Computed values

Cs2Nb2I3Br3 (Amm2), Cl substituting for I (5-fold site), 1 in 9
functional: LDA
substitution energy E$_{sub}$: -0.7 eV

ordered SnS$_{0.5}$SeTe$_{0.5}$ (Pm, monoclinic), freestanding sheet, 1 layer
functional: rev-vdW-DF2
remark: doubtful
work function: 5.5 eV

NiCoHfSi$_2$ (100) surface (I$\bar{4}$m2, tetragonal), 5.6 Å film
functional: GGA-PBEsol
remark: doubtful: it includes the strain energy of another functional's geometry
surface energy per unit area: 2.6 J m⁻²

ZrO2 (P42/nmc), (101) surface, 8.8 Å film
functional: GGA-PBEsol
EA: 3.2 eV
experimental value: ZrO2 (phase not stated): electron affinity = 2.5 eV

ordered InAs$_{0.5}$Sb$_{0.5}$ (P$\bar{4}$m2, tetragonal)
functional: PW91
theoretical band gap: 0.0 eV
experimental value: InAs0.5Sb0.5 (alloy, zinc blende, F-43m): band gap = 0.11 eV (film, 5 K, magneto-infrared transmission)

ordered Mg$_{0.5}$Zn$_{0.5}$O (R$\bar{3}$m, rhombohedral), neutral Mg vacancy defect (VMg), under -1.6% of biaxial strain in the (0001) plane ({111} on the underlying cubic axes), 28-atom cell
functional: HSEsol
theoretical largest gap near E$_F$: 3.755 eV
theoretical gap between the highest occupied and lowest unoccupied levels: 0.000 eV
total spin magnetic moment of the cell: 1.996 Bohr magnetons
largest local magnetic moment (spin contribution): 0.197 Bohr magnetons
experimental value: Mg0.5Zn0.5O (alloy, P63mc): band gap = 4.5 eV (film)

Ga4Se2STe3 (Cm)
functional: PBE+D3
density of states within about 0.4 eV of the Fermi energy: 0.247 states/eV per atom

In4GaSb5 (R3m), Te substituting for Sb (site 1 of 5), 20% Te
functional: LAK
remark: doubtful
density of states within about 0.4 eV of the Fermi energy: 0.266 states/eV per atom